Computed values

Q: What does HSE06 hybrid DFT give for monoclinic CdSn2O10P2 [P21/c]?
A: The calculated least direct gap is 4.41 eV and the calculated band gap with spin-orbit coupling is 4.40 eV.

Q: What does r2SCAN meta-GGA give for rhombohedral MoIn6O12 [R-3]?
A: The volume is 12.3 Å³ per atom.

Task: estimate the the study of doping limits (r²SCAN+rVV10, against HSE06's band edges) result for monoclinic gallium(III) selenide.
Answer: p-type doping limit above the valence-band top -0.08 eV, n-type doping limit below the conduction-band bottom 0.09 eV and lower doping limit -0.08 eV

Task: estimate the r²SCAN+rVV10, against HSE06's band edges result for Li_Mg in trigonal Hf5PtMg6I36 [P321].
Answer: defect's acceptor level, above the valence-band top 0.74 eV and defect's deepest level, from the nearer band edge 0.74 eV

Q: What does r2SCAN meta-GGA give for cubic Mg23Y6 [Fm-3m]?
A: The density is 2.53 g/cm³, the energy above competing phases is 13 meV/atom, the cohesive energy is 2.29 eV/atom and the states at Fermi level is 0.58 per eV per atom.

Task: estimate the r2SCAN meta-GGA result for monoclinic Ta2TiHf3ScMgN10 [Cm].
Answer: net magnetic moment 0.00 μB per atom

Q: What does r2SCAN meta-GGA give for tetragonal SrB2S4 [P4/nbm]?
A: The formation energy is -1.10 eV per atom.

Q: What does r²SCAN+rVV10 give for tetragonal Be4AsPI2 [I-42m] (face: (0 0 1)) (remark: with most of the surface rearranged)?
A: The share of the equilibrium shape on {001} is 28 %.

Task: estimate the r2SCAN meta-GGA result for orthorhombic Ir2Nb6B9 [Fmmm].
Answer: density 9.48 g/cm³, energy above competing phases 82 meV/atom, cohesive energy 7.08 eV/atom and states at Fermi level 0.33 per eV per atom

Task: estimate the r2SCAN meta-GGA result for trigonal Zr8N9 [P-3m1].
Answer: density 6.84 g/cm³, cohesive energy 7.03 eV/atom and states at Fermi level 0.229 per eV per atom

Q: What does r2SCAN meta-GGA give for trigonal Cu19As2(01-11) surface [P-3]?
A: The surface energy is 1.39 J/m².

Task: estimate the r2SCAN meta-GGA result for rhombohedral Zr6CN3(01-15) surface [R3].
Answer: surface energy 2.19 J/m²

Task: estimate the r²SCAN+D4 result for monoclinic Bi3Sb2I2F13 [Cc].
Answer: formation energy -2.27 eV per atom

Task: estimate the r2SCAN meta-GGA result for trigonal Sc3InS8H4 [P3m1].
Answer: density 2.74 g/cm³, energy above competing phases 72 meV/atom and cohesive energy 4.10 eV/atom

Q: What does r2SCAN meta-GGA give for orthorhombic CdAuZr [Pnma] (remark: the magnetic order is undecided)?
A: The largest atomic moment is 0.43 μB, the magnetisation is 0.00 T, the size of the spin polarisation at Fermi level is 0.00 % and the lead of parallel spins over the best other order is -3.3 meV per magnetic atom.

Q: What does HSE06 hybrid DFT give for triclinic TaNaCs2Te4 [P-1]?
A: The calculated least direct gap is 2.23 eV.

Task: estimate the r²SCAN+rVV10 result for trigonal RuPr2I2 [P-3m1].
Answer: formation energy -0.86 eV per atom

Task: estimate the r2SCAN meta-GGA result for hexagonal Fe3Mn2Ge3 [P63/mmc].
Answer: volume 13.3 Å³ per atom

Task: estimate the r2SCAN meta-GGA result for trigonal zinc tantalate [P321].
Answer: volume 11.5 Å³ per atom
As measured, ZnTa2O6 (Pbcn) has a volume of 11.32 Å³/atom (diffraction).

Q: What does r2SCAN meta-GGA give for ThZr2N4 [Pnma]?
A: The density is 8.29 g/cm³, the energy above competing phases is 29 meV/atom and the cohesive energy is 7.03 eV/atom.

Q: What does HSE06 hybrid DFT give for orthorhombic cesium oxide [Pnma]?
A: The calculated least direct gap is 2.06 eV and the calculated band gap with spin-orbit coupling is 1.96 eV.
In experiments on Cs2O (R-3m), the smallest direct gap is 2.2 eV (powder, 4.2 K, optical absorption) and the band gap is 2.0 eV.

Q: What does r2SCAN meta-GGA give for Ca10Al3Ti4Ta3Si10O50 [P-1]?
A: The volume is 11.5 Å³ per atom.

Q: What does r²SCAN+rVV10 give for tetragonal Au2Ta3(112) surface [I4/mmm]?
A: The work function is 4.49 eV.

Task: estimate the r2SCAN meta-GGA result for cubic Ti4Ag3NaO12 [Im-3].
Answer: largest atomic moment 0.25 μB, magnetisation 0.00 T, size of the spin polarisation at Fermi level 0.00 % and lead of parallel spins over the best other order -6 meV per magnetic atom